Simulation summary

compound  symmetry  functional  remark  result  observed
Rb2CaZn2O4  C2/m  r2SCAN  -  density-of-states mass of conduction electrons 0.37 mₑ; electron effective density of states (Nc) at 300 K 5.6e+18 per cm³; E_CB2 − E_CB1 2.72 eV; m_h* 3.3 mₑ; m_dh* 10 mₑ; valence band effective density of states N_v at 300 K 8.3e+20 per cm³  -
Y6Mg5Ge  Cmmm  r2SCAN  -  (ρλ)_max (worst transport axis) 29.6 ×10⁻¹⁶ Ω m²  -
Mo1 V4 W5  P4/mmm, #123  r2SCAN  -  imaginary part of the interband dielectric function at 3 eV 21; imaginary part of the interband dielectric function at 5 eV 25  -
CmCr₂B₆  Immm, #71  r2SCAN  -  imaginary part of the interband dielectric function at 0.5 eV 53; imaginary part of the interband dielectric function at 0.75 eV 39; imaginary part of the interband dielectric function at 1 eV 35; imaginary part of the interband dielectric function at 1.25 eV 27; imaginary part of the interband dielectric function at 1.5 eV 24; imaginary part of the interband dielectric function at 2 eV 16  -
B1 La3 O3 S3  P1̄, #2  r2SCAN  -  CBM effective mass 0.77 mₑ  -
Br6 Cs1 Sn1 Ti1  C2, #5  HSE06  -  calculated bandgap energy 2.5 eV  -
Np1 Os2 U3  Cm, #8  r2SCAN  -  U–Np nearest-neighbor distance 2.56 Å; smallest uranium–uranium separation d_min 2.58 Å; U–Os nearest-neighbor distance 2.79 Å  -
KNaPt(CN)₄·3H₂O  Cc, #9  r2SCAN+rVV10  -  pressure derivative of the band gap -231 meV/GPa; calculated volume deformation potential of the band gap a_V 5.92 eV; calculated V(∂E_g^dir/∂V) 5.91 eV; bulk modulus 25.7 GPa  -
Co2 Mn1 Te6  C2/m, #12  r2SCAN+rVV10  -  5p-projected electron count per Te site in the occupied bands 4.2; occupied Te 5p band centre relative to E_F -3.12 eV  -
Ce2 Ge2 La1 Pd4 Si2  Immm, #71  r2SCAN  -  ΔH_f -1.0 eV/atom  -
Ag1 In2 O6 Sb1  R3, #146  r2SCAN with spin–orbit coupling  -  valence-band spin-splitting energy 110 meV; conduction-band spin splitting 0.00 meV; coefficient α of the linear-in-k spin splitting in the conduction band 0.06 eV Å  -
Pm6TeO12  R-3  HSE06  4f levels left out  calculated bandgap energy 4.4 eV  -
Cs3Cu2MnBr8  P-3m1  r2SCAN+U+rVV10  -  ΔH_f -1.3 eV/atom  -
F9 Ni2 Sr1 Tl3  P3̄m1, #164  r2SCAN+U  -  Ni–F nearest-neighbor distance 1.98 Å; Sr–F nearest-neighbor distance 2.38 Å; Tl–F nearest-neighbor distance 2.82 Å  -
Fe7Al3H2  Cmmm  r2SCAN  -  electric field gradient (EFG) V_zz at hydrogen nuclei 0.11 ×10²¹ V/m²; η_Q(H) 0.95; modulus of the hydrogen nuclear quadrupole coupling e²Qq/h 0.0075 MHz; frequency of the uppermost H NQR line 0.0074 MHz  -
SrLaAl3O7  Cmm2  r2SCAN shifted to the HSE06 gap  -  long-wavelength refractive index 1.73; high-frequency dielectric constant 2.98; 589 nm refractive index 1.75; birefringence in the long-wavelength limit 0.029; double refraction for 589 nm light 0.030; Abbe coefficient 54  -
Ba1 Cl8 Pb1 Sn2  P1̄, #2  r2SCAN+rVV10  -  electric field gradient (EFG) V_zz at barium nuclei 7.46 ×10²¹ V/m²; η_Q(Ba) 0.88; modulus of the barium nuclear quadrupole coupling e²Qq/h 42.6 MHz; frequency of the uppermost Ba NQR line 23.9 MHz; electric field gradient (EFG) V_zz at lead nuclei -7.70 ×10²¹ V/m²; η_Q(Pb) 0.25  -
Na3Mn2US6  C2/m  r2SCAN  -  ΔH_f -1.4 eV/atom  -
Ga3 Ni2 Ti3  P6̄2m, #189  r2SCAN  -  modulus of the nickel nuclear quadrupole coupling e²Qq/h 5.59 MHz; frequency of the uppermost Ni NQR line 2.79 MHz; electric field gradient (EFG) V_zz at gallium nuclei -5.79 ×10²¹ V/m²; η_Q(Ga) 0.57; modulus of the gallium nuclear quadrupole coupling e²Qq/h 23.9 MHz; frequency of the uppermost Ga NQR line 12.6 MHz  -
C26H18N4  P-1  r2SCAN+rVV10  -  pressure derivative of the band gap 28.9 meV/GPa; calculated volume deformation potential of the band gap a_V -0.34 eV; calculated V(∂E_g^dir/∂V) -0.42 eV; bulk modulus 11.8 GPa  -
C₆H₁₁N₇O₄  P1̄, #2  r2SCAN+rVV10 shifted to the HSE06 gap  -  principal refractive index at 589 nm (10° from a) 1.51; refractive index approximately perpendicular to (001) at a wavelength of 589 nm 1.89; principal refractive index at 589 nm (31° from b) 1.95  -
Hf3 Ti1 V8  Cm, #8  r2SCAN  -  plasma frequency 1.67 eV; v_F,rms 1.09 ×10⁵ m/s; ρ·λ 21.2 ×10⁻¹⁶ Ω m²; ω_p,min 1.50 eV; maximum plasma energy ħω_p 1.76 eV; ρλ product along the best axis 19.3 ×10⁻¹⁶ Ω m²  -
B6 Ba3 H2 O13  Pc, #7  HSE06  -  calculated bandgap energy 6.6 eV  -
Au1 Mn1 Pt2  P4/mmm, #123  r2SCAN  -  elastic stiffness constant C11 257 GPa; elastic stiffness constant C12 168 GPa; elastic stiffness constant C13 164 GPa; elastic stiffness constant C33 258 GPa; elastic stiffness constant C44 87.6 GPa; elastic stiffness constant C66 93.3 GPa  -
Cu9 Hf2 Zr1  R3̄m, #166  r2SCAN  -  5d-projected electron count per Hf site in the occupied bands 3.2; occupied Hf 5d band centre relative to E_F -2.45 eV; 4d-projected electron count per Zr site in the occupied bands 3.2; occupied Zr 4d band centre relative to E_F -2.10 eV; 3d-projected electron count per Cu site in the occupied bands 9.7; occupied Cu 3d band centre relative to E_F -3.37 eV  -
O24 P7 V4  P1̄, #2  r2SCAN+U shifted to the HSE06 gap  -  calculated excess of the optical onset over the energy gap 0.01 eV; direct absorption onset at α = 10 μm⁻¹ 1.78 eV; maximum theoretical PV efficiency for a 0.5-micrometer-thick absorber (direct absorption only) 24.3 %  -
Ag1 Ge2 Si1 Sr2  Fmmm, #69  r2SCAN  -  Sr 4d partial density of states at the Fermi level per eV per Sr atom 0.16; Ag 4d partial density of states at the Fermi level per eV per Ag atom 0.014; Ge 4s partial density of states at the Fermi level per eV per Ge atom 0.005; Ge 4p partial density of states at the Fermi level per eV per Ge atom 0.14; Si 3p partial density of states at the Fermi level per eV per Si atom 0.095  -
Bi1 O9 Sm1 W2  Pnma, #62  r2SCAN  -  electric field gradient (EFG) V_zz at bismuth nuclei -39.1 ×10²¹ V/m²; η_Q(Bi) 0.49; modulus of the bismuth nuclear quadrupole coupling e²Qq/h 399 MHz; frequency of the uppermost Bi NQR line 65.2 MHz  -
C11H13NO  P21  r2SCAN+rVV10  -  energy offset between the first and second valence bands 0.09 eV  -
mercury(II) bromide iodide (HgIBr)  Cmc2₁, #36  HSE06  -  calculated bandgap energy 3.0 eV  HgIBr (alloy, Cmc21): band gap 2.7 eV (approximate absorption edge from UV-vis diffuse reflectance)
Cd1 Pu2 S6 Tl3  C2/m, #12  r2SCAN+rVV10  -  energy separation to the next valence band of the same spin 0.00 eV  -
Al1 Au6 Mg2  P4₂/mnm, #136  r2SCAN  -  plasma frequency 5.63 eV; v_F,rms 9.89 ×10⁵ m/s; ρ·λ 16.1 ×10⁻¹⁶ Ω m²; ω_p,min 5.20 eV; maximum plasma energy ħω_p 6.40 eV; ρλ product along the best axis 12.9 ×10⁻¹⁶ Ω m²  -